Calculated properties

rhombohedral beta-CuCNS, uniaxially strained by +2% along [112̄0] / r2SCAN+D4 / calculated energy band gap 2.3 eV [measured: CuCNS (β, R3m): optical gap = 3.6 eV (p-type, absorption edge at 345 nm, diffuse reflectance)]
NiAs-type TiSe / PBEsol (remark: without LO-TO splitting) / ω_max(Γ) 273 cm-1
RuAsTe (P2₁/c, no. 14), [100]–[010] shear strain: +3.6% / MACE-MPA-0 (machine-learned potential) (remark: without LO-TO splitting) / ω_max(Γ) 278 cm-1
HfZrTiTe₃S₃ (P1, no. 1) / optB86b-vdW / calculated energy band gap 0.0 eV
rhombohedral BaTiO₃ / PBEsol / mean atomic volume 13 A^3/atom [measured: volume = 12.84 Å³/atom (diffraction)]
IrCu₃ (Pmm2, no. 25) / HISS / calculated energy band gap 0.0 eV
BaSrSn2Se4 (P2/m) / RPA@r2SCAN / E_form -1.3 eV per atom
Ag₂Pb₂S₃ (C2/m, no. 12) / HSE06 / E_form -0.3 eV per atom
Ga₃Al₂N₄As (Cm, no. 8) / AM05 / density of states N(E) averaged over approximately EF ± 0.2 eV 0.041 states/eV per atom
TiNi₂Al₃ (P4/mmm, no. 123) / HSE06 / mean atomic volume 13 A^3/atom
Cu₃VS₃Se (R3m, no. 160) / PET-MAD-S 1.6 (machine-learned potential) / mean atomic volume 20 A^3/atom
K₄Na₂AsP (P6̄m2, no. 187) / HSE06 (remark: without LO-TO splitting) / ω_max(Γ) 170 cm-1
AuB (P4/nmm, no. 129), constrained to the IrB lattice / PBEsol+SOC / density of states N(E) averaged over approximately EF ± 0.2 eV 0.325 states/eV per atom
MgCd₂Zn₄O₇ (Cm, no. 8), (001) biaxial strain, ε = +1% / HSE06 (remark: without LO-TO splitting) / ω_max(Γ) 570 cm-1
hexagonal GeSb₄Te₇ (P3̄m1, no. 164), +2.4% strain along the [11̄00] axis, no transverse cell relaxation / LDA / energy relative to the unstrained structure 4.763 meV atom⁻¹ / σ_uniaxial (tensile > 0) 2.083 GPa
Ag₃Ga (Pm3̄m, no. 221) / PBEsol / E_form 0.0 eV per atom
Cr₃Bi₂ (R3̄m, no. 166) / PET-OMat-S (machine-learned potential) / C44 32.56 GPa / isotropic Poisson ratio (VRH) 0.316 / polycrystalline longitudinal elastic wave velocity vl 3.219 km s⁻¹ / aggregate shear-wave velocity VS 1.668 km s⁻¹ / elastic Debye temperature θD 209.2 K
MgHgPb2P4 (I-4) / WC (remark: doubtful: it includes the strain energy of another functional's geometry) / E_form 0.0 eV per atom
In5Cl2Br3 (C2/m) / PET-MAD-S 1.6 (machine-learned potential) / mean atomic volume 34 A^3/atom
NiAs-type NbS (P63/mmc), started as NiAs type / GW (G0W0 from PBE) / calculated energy band gap 0.0 eV
VMoSi₃Ge (Cm, no. 8), (100) biaxial strain, ε = +1.5% / PBEsol / mean atomic volume 14 A^3/atom
ordered Sr₀.₇₅Ca₀.₂₅Ge (Cm, no. 8) / r2SCAN / theoretical density 4.432 g/cm^3 / mean nearest-neighbour distance 2.921 Å / lattice parameter a 9.517 Å / cell length b 8.281 Å / lattice constant c 6.123 Å / conventional unit cell angle β 112.9 degrees
Ta₄Nb₄MnFe (Cmmm, no. 65), +2.4% strain along the [010] axis, no transverse cell relaxation / HSE06 / density of states N(E) averaged over approximately EF ± 0.2 eV 0.561 states/eV per atom / σ_uniaxial (tensile > 0) 6.327 GPa
LaPtO₄ (P1̄, no. 2) / PBEsol / bulk modulus B0 94 GPa